When Sr$_{4}$Ti$_{3}$TaO$_{12}$ (space group Im-3m) (double counting: following, bands: r2scan, kelvin: 600, wavelength: 5000) is calculated with r2SCAN+DMFT at 600 K with no U on the anions, the paramagnet's gap in DMFT's optics is 0.0 eV, the reflectance at 5000 nm by DMFT is 92 %, the absorption coefficient at 5000 nm by DMFT is 23.8 per μm, the weight of the conductivity under 0.5 eV by DMFT, as a share of the bands' is 89 %, the solar absorptance of a flat surface by DMFT is 79 % and the daylight transmittance of a metal's 10 nm film by DMFT is 95 %.

We ran r2SCANh on TiTaO3N (space group P21) and found that its energy of formation is -2.73 eV per atom.

When BeCrP$_{2}$O$_{7}$ (space group P2$_{1}$) is calculated with r2SCAN+U, the bulk modulus is 64 GPa.

We ran DFT-r2SCAN on Sc2BiSe (space group R-3m) and found that its bulk modulus is 73 GPa.

When Ti$_{3}$Ru$_{3}$AsP$_{2}$ (space group P-62m) is calculated with r2SCAN+rVV10, the volume is 14.0 Å³ per atom.

We ran r2SCAN, without spin-orbit coupling, over all directions on Ag5Ta3F20 (space group Cmm2) and found that its mean electron mass is 1.00 electron masses.

We ran DFT-HSE06 on K$_{10}$Mg$_{4}$Ge$_{4}$S$_{17}$ (space group P-4b2) and found that its net moment is 0.00 μB per atom.

When a (11-21)-oriented ScCd$_{2}$ surface (space group P6$_{2}$22) is calculated with DFT-r2SCAN, the surface energy is 0.78 J/m².

We ran DFT-r2SCAN on HfBeGa2 (space group P4/mmm) and found that its net moment is 0.00 μB per atom.

We ran DFT-HSE06 on NaNbO$_{2}$ (space group R3m) and found that its calculated band gap is 2.27 eV.

We ran r2SCAN, with HSE06's ε∞ on A-gadolinium oxide and found that its static permittivity is 20.9. Experimentally, Gd2O3 (Ia-3) has a static permittivity of 16.

We ran r2SCAN+rVV10 on Ga$_{2}$Ge$_{2}$S$_{7}$ (space group Imm2) and found that its net moment is 0.00 μB per atom.

When Ge$_{2}$SiTe$_{3}$ (space group P3m1) is calculated with r2SCAN+rVV10, the energy of formation is 0.05 eV per atom.

When Cu$_{4}$Ge$_{3}$O$_{8}$ (space group R-3m) (temperature: 600, doping: 21) is calculated with DFT-r2SCAN, the ratio of the best axis's peak power factor with electrons at 600 K to the worst axis's at that doping is 1.5, the complexity factor with 10²¹ holes per cm³ at 600 K is 2.1 and the ratio of the best axis's peak power factor with holes at 600 K to the worst axis's at that doping is 1.7.

When MgAl2SiP4 (space group Pc) is calculated with DFT-r2SCAN, the volume is 20.8 Å³ per atom.

We ran DFT-r2SCAN on monoclinic barium bismuthate (space group C2/m) and found that its volume is 16.6 Å³ per atom. In the lab, it shows a volume of 16.51 Å³/atom (diffraction).

We ran DFT-HSE06 on ordered Zr$_{0.75}$Ti$_{0.25}$OS (space group P4mm) and found that its calculated least direct gap is 1.45 eV, its density is 5.43 g/cm³ and its energy above competing phases is 116 meV/atom.

We ran Eliashberg theory (on r2SCAN's linear response, with PBEsol's spin-orbit correction) on La$_{2}$IrSi (space group Amm2) and found that its coherence length without defects in r2SCAN, with any correction for spin-orbit coupling is 42 nm, its product of λ and the phonons' mean square energy in r2SCAN, with any correction for spin-orbit coupling is 128 meV² and its logarithmic mean energy of the phonons that couple in r2SCAN, with any correction for spin-orbit coupling is 7.7 meV.

When Li2Sc2CO2 (space group R-3m) is calculated with DFT-r2SCAN, the net moment is 0.00 μB per atom.

When LaInP2S6 (space group P2_1) is calculated with at 0 K, r2SCAN, the largest clamped Pockels coefficient r is 4.16 pm/V, the clamped n³r in the best direction is 57.0 pm/V and the largest clamped n³r over the permittivity along the field is 4.10 pm/V.

When C15 ZrMo2 (space group Fd-3m) is calculated with G₀W₀@r2SCAN, the lifetime of electrons at 2 eV by G0W0 is 10.0 fs, the inelastic mean free path of electrons at 2 eV by G0W0 is 3.2 nm, the inelastic mean free path of electrons at 5 eV by G0W0 is 0.6 nm, the lifetime of holes at 2 eV by G0W0 is 6.3 fs and the inelastic mean free path of holes at 2 eV by G0W0 is 1.7 nm.

We ran DFT-r2SCAN on a (120)-oriented GdFeCoNi$_{3}$ surface (space group Amm2) and found that its surface energy is 1.95 J/m².

When γ-indium(III) selenide is calculated with DFT-HSE06, the complexity factor of the electrons in HSE06 is 1, the electron mass in HSE06, in the lightest direction is 0.15 mₑ, the electron mass in HSE06, in the heaviest direction is 0.19 mₑ, the least vertical distance from the electrons' band to the next, near its edge, in HSE06 is 0.57 eV, the assured complexity factor of the electrons in HSE06 is 1 and the assured density-of-states mass of the electrons in HSE06 is 0.16 mₑ.

When zinc indium telluride (ZnIn$_{2}$Te$_{4}$) (space group I-4) (carriers: both) is calculated with DFT-HSE06, the complexity factor of the holes in HSE06 is 0.9, the assured complexity factor of the holes in HSE06 is 0.9, the least vertical distance from the holes' band to the next, near its edge, in HSE06 is 0.05 eV and the mean mass of the heavier carrier in HSE06 is 0.49 mₑ.